Simulation summary

With optB86b-vdW+U, we obtain for half-Heusler BiPtEr a theoretical Eg of 0.00 eV. Calculations on rhombohedral magnesium cyanamide (R-3m, No. 166) with vdW-DF2 yield a theoretical Eg of 3.55 eV. Calculations on tetragonal VHfSc2O (P4/mmm, No. 123) (on the lattice of Sc2HfNbO) with HSE06 yield a theoretical Eg of 0.00 eV. With revM06, we obtain for tetragonal NbFr2SeI5 (I4mm, No. 107) a theoretical Eg of 3.17 eV. Calculations on ScCoZn (Imma) with MGGAC yield a theoretical Eg of 0.00 eV. Calculations on IrRh2Al3 (Cmmm) with HSE06 yield a theoretical Eg of 0.00 eV. Calculations on monoclinic Cu2BeBrCl3 (Cm, No. 8) (-1.6% biaxial strain in the (010) plane) with BLYP yield a theoretical Eg of 2.04 eV. With HSE06, we obtain for rhombohedral Ga5PAs2Sb2 (R3m, No. 160) a theoretical Eg of 0.20 eV. Calculations on triclinic Zn2Au8ScHf (P-1, No. 2) with r2SCAN yield a theoretical Eg of 0.00 eV. Calculations on orthorhombic PbGe3Si (Imm2, No. 44) (+3% uniaxial strain along [010]) with PBEsol yield a theoretical Eg of 0.00 eV. Calculations on tetragonal Al3P2As (I-4m2, No. 119) with GW (G0W0@PBE) yield a theoretical Eg of 2.24 eV. Calculations on RhAsSe (P213) (+1.5% biaxial strain in the (111) plane, other dimensions held) with MN12-SX yield a theoretical Eg of 1.74 eV. Experiment gives Al0.75Ga0.25N (alloy, wurtzite, P63mc) a band gap of 5.25 eV (film, 300 K, deep-UV photoluminescence). Calculations on GaAl3N4 (R-3m) (-2% biaxial strain in the (0001) plane) with HSE06 yield a theoretical Eg of 4.68 eV. Measurements on Si0.5Ge0.5 (alloy, amorphous) find an optical gap of 1.45 eV (film, hydrogenated a-Si,Ge:H, about 50 at.% Ge, glow discharge, Tauc plot). With LDA, we obtain for trigonal SiGe (P3m1, No. 156) (at 3 GPa) a theoretical Eg of 0.39 eV. Calculations on monoclinic AsSeF (P21/m, No. 11) with rev-vdW-DF2 yield a theoretical Eg of 1.16 eV. With PBEsol, we obtain for tetragonal Cu2AgMg (P4/mmm, No. 123) a theoretical Eg of 0.00 eV. With GW (G0W0@PBEsol), we obtain for stannite CdCu2SiTe4 (+0.5% biaxial strain in the (001) plane) a theoretical Eg of 0.90 eV. Calculations on orthorhombic Mo2VTa (Cmmm, No. 65) with HISS yield a theoretical Eg of 0.00 eV. Measurements on unstrained ZnO (P63mc) find a band gap of 3.37 eV (300 K). With mBJ, we obtain for zinc oxide (+5.4% shear strain between [1-100] and [11-20]) a theoretical Eg of 2.55 eV. Calculations on cubic Hg4SSe3 (P-43m, No. 215) with HSE06 yield a theoretical Eg of 0.00 eV. Calculations on tetragonal scheelite bismuth vanadate (-1% uniaxial strain along [001]) with GW (G0W0@r²SCAN) yield a theoretical Eg of 3.42 eV. With HSE03, we obtain for rhombohedral ZnPb3Se2Te2 (R-3m, No. 166) a theoretical Eg of 0.34 eV. With LDA, we obtain for TiGe2O6 (P-31m) a theoretical Eg of 2.08 eV. With PBEsol, we obtain for orthorhombic HfSn2SiO8 (Cmmm, No. 65) a theoretical Eg of 2.17 eV.